DFT results

According to PET-OMat-S (machine-learned potential), hafnium nickel germanide (HfNiGe) (#216) has a Hill shear modulus of 84.36 GPa, a Hill-averaged Young's modulus of 211.2 GPa, a C11 of 252.3 GPa, a C12 of 86.68 GPa, a C44 of 85.42 GPa and a Poisson's ratio (Hill) of 0.252.

According to PET-OMat-S (machine-learned potential), CoPtNi6 intermetallic (#123) has a Hill shear modulus of 90.62 GPa, a Hill-averaged Young's modulus of 236.6 GPa, a C11 of 277.4 GPa, a C12 of 163.8 GPa, a C13 of 166.0 GPa and a C33 of 279.0 GPa.

According to SevenNet-l3i5 (machine-learned potential), potassium tin fluoride (KSnF3) (#221) has a Hill shear modulus of 15.02 GPa, a Hill-averaged Young's modulus of 40.27 GPa, a C11 of 84.61 GPa, a C12 of 20.92 GPa, a C44 of 8.59 GPa and a Poisson's ratio (Hill) of 0.341.

According to MACE-MPA-0 (machine-learned potential), wurtzite CdTe has a Hill shear modulus of 11.72 GPa, a Hill-averaged Young's modulus of 31.44 GPa, a C11 of 49.77 GPa, a C12 of 28.60 GPa, a C13 of 20.29 GPa and a C33 of 60.02 GPa. In the lab, CdTe (F-43m) shows a shear modulus of 14.2 GPa and a Young's modulus of 38 GPa (polycrystal, 298 K).

At the DFT (PBEsol) level, rock-salt LaP (Fm-3m) shows a Hill shear modulus of 46.63 GPa, a Hill-averaged Young's modulus of 116.6 GPa, a C11 of 181.2 GPa, a C12 of 26.35 GPa, a C44 of 32.79 GPa and a Poisson's ratio (Hill) of 0.251.

According to SevenNet-0 (machine-learned potential), NbCo2Pt intermetallic (#123) has a Hill shear modulus of 52.16 GPa, a Hill-averaged Young's modulus of 143.7 GPa, a C11 of 310.7 GPa, a C12 of 217.2 GPa, a C13 of 142.0 GPa and a C33 of 213.2 GPa.

At the DFT (PBEsol) level, Pb2GeSiO8 (#35) shows a Hill shear modulus of 77.52 GPa, a Hill-averaged Young's modulus of 203.1 GPa, a Poisson's ratio (Hill) of 0.310, a vL (polycrystal) of 5.943 km s⁻¹, a shear sound speed (polycrystalline) of 3.118 km s⁻¹ and an elastic-constant Debye temperature TD of 464.6 K.

According to PET-OMat-S (machine-learned potential), CuInPI (I212121) has a Hill shear modulus of 16.77 GPa and a Hill-averaged Young's modulus of 43.72 GPa.

At the GFN1-xTB (tight binding) level, In3PAs2 (#119) shows a Hill shear modulus of 16.87 GPa, a Hill-averaged Young's modulus of 46.09 GPa, a C11 of 84.07 GPa, a C12 of 37.89 GPa, a C13 of 49.69 GPa and a C33 of 73.05 GPa.

At the r2SCAN meta-GGA level, rutile SnO2 shows a Hill shear modulus of 98.20 GPa, a Hill-averaged Young's modulus of 254.4 GPa, a C11 of 254.0 GPa, a C12 of 174.6 GPa and a C13 of 151.9 GPa. In experiments on it, the shear modulus is 101.8 GPa (cassiterite (rutile structure), 298 K, isotropic average), the Young's modulus is 236 GPa (298 K), the C11 is 262 GPa (single crystal, ultrasonic pulse superposition), the C12 is 177.2 GPa (single crystal) and the C13 is 156 GPa (single crystal, ultrasonic pulse superposition).

According to PET-OMat-S (machine-learned potential), Mg2Cd2SeTe3 (Pmmm) has a Hill shear modulus of 26.77 GPa, a Hill-averaged Young's modulus of 67.83 GPa, a Poisson's ratio (Hill) of 0.267, a vL (polycrystal) of 3.831 km s⁻¹, a shear sound speed (polycrystalline) of 2.160 km s⁻¹ and an elastic-constant Debye temperature TD of 239.7 K.

At the PET-OMAD-S (machine-learned potential) level, Al3AsSb2 (#44) shows a Hill shear modulus of 30.85 GPa and a Hill-averaged Young's modulus of 78.17 GPa.

According to MACE-MPA-0 (machine-learned potential), tantalum zirconium titanium silicide (TaZrTi2Si4) (#6) has a Hill shear modulus of 92.53 GPa, a Hill-averaged Young's modulus of 231.5 GPa, a Poisson's ratio (Hill) of 0.251, a vL (polycrystal) of 6.615 km s⁻¹, a shear sound speed (polycrystalline) of 3.813 km s⁻¹ and an elastic-constant Debye temperature TD of 503.8 K.

At the MACE-MPA-0 (machine-learned potential) level, AuGaSe2 (P3m1) shows a Hill shear modulus of 7.47 GPa, a Hill-averaged Young's modulus of 21.26 GPa, a C11 of 49.61 GPa, a C12 of 36.82 GPa, a C13 of 43.18 GPa and a C33 of 84.10 GPa.

At the MACE-MPA-0 (machine-learned potential) level, barium manganese vanadium oxide (Ba2MnVO6) (#123) shows a Hill shear modulus of 75.46 GPa, a Hill-averaged Young's modulus of 186.9 GPa, a C11 of 223.2 GPa, a C12 of 93.75 GPa, a C13 of 76.60 GPa and a C33 of 155.7 GPa.

According to DFT-LDA, B2NP (#187) has a Hill shear modulus of 49.73 GPa, a Hill-averaged Young's modulus of 127.0 GPa, a C11 of 480.5 GPa, a C12 of 223.9 GPa, a C13 of 1.25 GPa and a C33 of 32.18 GPa.

According to MACE-MPA-0 (machine-learned potential), Ag2H6SeSO10 (P1) has a Hill shear modulus of 6.02 GPa, a Hill-averaged Young's modulus of 16.57 GPa, a Poisson's ratio (Hill) of 0.377, a vL (polycrystal) of 3.069 km s⁻¹, a shear sound speed (polycrystalline) of 1.364 km s⁻¹ and an elastic-constant Debye temperature TD of 196.7 K.

At the MACE-MPA-0 (machine-learned potential) level, Ir2NiSi6 (Immm) shows a Hill shear modulus of 35.42 GPa and a Hill-averaged Young's modulus of 99.52 GPa.

According to MACE-MPA-0 (machine-learned potential), FeGa4 intermetallic (#229) has a Hill shear modulus of 63.62 GPa, a Hill-averaged Young's modulus of 155.2 GPa, a C11 of 166.6 GPa, a C12 of 55.04 GPa, a C44 of 69.44 GPa and an ω_max(Γ) of the simulation cell of 322.7 cm-1.

At the MACE-MPA-0 (machine-learned potential) level, HfGeO4 (#31) shows a Hill shear modulus of 29.12 GPa, a Hill-averaged Young's modulus of 80.80 GPa, a Poisson's ratio (Hill) of 0.387, a vL (polycrystal) of 5.757 km s⁻¹, a shear sound speed (polycrystalline) of 2.469 km s⁻¹ and an elastic-constant Debye temperature TD of 315.5 K.

According to r2SCAN meta-GGA, magnesium telluride (MgTe) (#225) has a Hill shear modulus of 33.98 GPa, a Hill-averaged Young's modulus of 83.12 GPa, a Poisson's ratio (Hill) of 0.223, a vL (polycrystal) of 4.461 km s⁻¹, a shear sound speed (polycrystalline) of 2.663 km s⁻¹ and an elastic-constant Debye temperature TD of 295.0 K.

According to PET-OMAD-S+D3(BJ) (machine-learned potential), SnSi4C5 (R3m) has a Hill shear modulus of 144.9 GPa, a Hill-averaged Young's modulus of 349.8 GPa, a C11 of 410.6 GPa, a C12 of 108.7 GPa, a C13 of 66.44 GPa and a C33 of 490.8 GPa.

According to MACE-MPA-0 (machine-learned potential), Pb2ZrSiO6 (#38) has a Hill shear modulus of 34.96 GPa, a Hill-averaged Young's modulus of 91.64 GPa, a Poisson's ratio (Hill) of 0.311, a vL (polycrystal) of 4.148 km s⁻¹, a shear sound speed (polycrystalline) of 2.174 km s⁻¹ and an elastic-constant Debye temperature TD of 299.4 K.

At the PBE+D3(BJ) level, CsCl-type CsI (Pm-3m) shows a Hill shear modulus of 7.54 GPa, a Hill-averaged Young's modulus of 18.71 GPa, a C11 of 23.83 GPa, a C12 of 6.13 GPa and a C44 of 6.78 GPa. Measurements on it find a shear modulus of 7.4 GPa (298 K, Hill average of single-crystal elastic constants, ultrasonic), a Young's modulus of 18 GPa (cubic, 293 K, polycrystal average from single-crystal data), a C11 of 24.5 GPa (CsCl type, single crystal, 298 K), a C12 of 6.664 GPa (300 K) and a C44 of 6.29 GPa (CsCl type, single crystal, 298 K).

According to RPBE, Cs2AgLaCl6 (Fm-3m) has a Hill shear modulus of 6.11 GPa, a Hill-averaged Young's modulus of 16.70 GPa, a C11 of 29.46 GPa, a C12 of 16.64 GPa and a C44 of 5.91 GPa.

According to MACE-MPA-0 (machine-learned potential), barium gold selenide (BaAu2Se4) (#88) (remark: doubtful: it relaxed to a cell whose proportions differ from the given one's by over 8%) has a Hill shear modulus of 7.25 GPa, a Hill-averaged Young's modulus of 20.41 GPa, a C11 of 41.72 GPa, a C12 of 26.67 GPa, a C13 of 37.72 GPa and a C33 of 74.13 GPa.

According to PET-MAD-S 1.6 (machine-learned potential), AgCuIn2 intermetallic (#25) has a Hill shear modulus of 20.13 GPa, a Hill-averaged Young's modulus of 54.83 GPa, a Poisson's ratio (Hill) of 0.362, a vL (polycrystal) of 3.263 km s⁻¹, a shear sound speed (polycrystalline) of 1.519 km s⁻¹ and an elastic-constant Debye temperature TD of 190.6 K.

At the revPBE+D3(BJ)-ATM level, ScAsO4 (#82) shows a Hill shear modulus of 5.88 GPa, a Hill-averaged Young's modulus of 14.80 GPa, a C11 of 22.15 GPa, a C12 of -3.00 GPa and a C13 of 8.57 GPa.

At the PET-OMat-S (machine-learned potential) level, CdZnC2S6 (R-3) shows a Hill shear modulus of 15.49 GPa, a Hill-averaged Young's modulus of 42.18 GPa, a C11 of 94.55 GPa, a C12 of 48.40 GPa, a C13 of 34.59 GPa and a C33 of 55.75 GPa.

At the MACE-MPA-0 (machine-learned potential) level, Al5Co2MnNi2 (P4/mmm) shows a Hill shear modulus of 81.83 GPa, a Hill-averaged Young's modulus of 208.4 GPa, a C11 of 236.0 GPa, a C12 of 114.4 GPa, a C13 of 126.7 GPa and a C33 of 181.3 GPa.

At the DFT (PBEsol) level, wurtzite InN (#186) shows a Hill shear modulus of 53.78 GPa, a Hill-averaged Young's modulus of 142.5 GPa, a C11 of 214.6 GPa, a C12 of 107.3 GPa, a C13 of 88.98 GPa and a C33 of 222.3 GPa. In the lab, it shows a C12 of 104 GPa (wurtzite, 300 K). In the lab, InN (P63mc) shows a C11 of 225 GPa (film, grazing-incidence inelastic x-ray scattering), a C13 of 108 GPa (film, grazing-incidence inelastic x-ray scattering) and a C33 of 265 GPa (film, grazing-incidence inelastic x-ray scattering).

According to PET-OMat-S (machine-learned potential), titanium palladium gallium boride (Ti3Pd3Ga2B) (#38) has a Hill shear modulus of 56.43 GPa and a Hill-averaged Young's modulus of 148.3 GPa.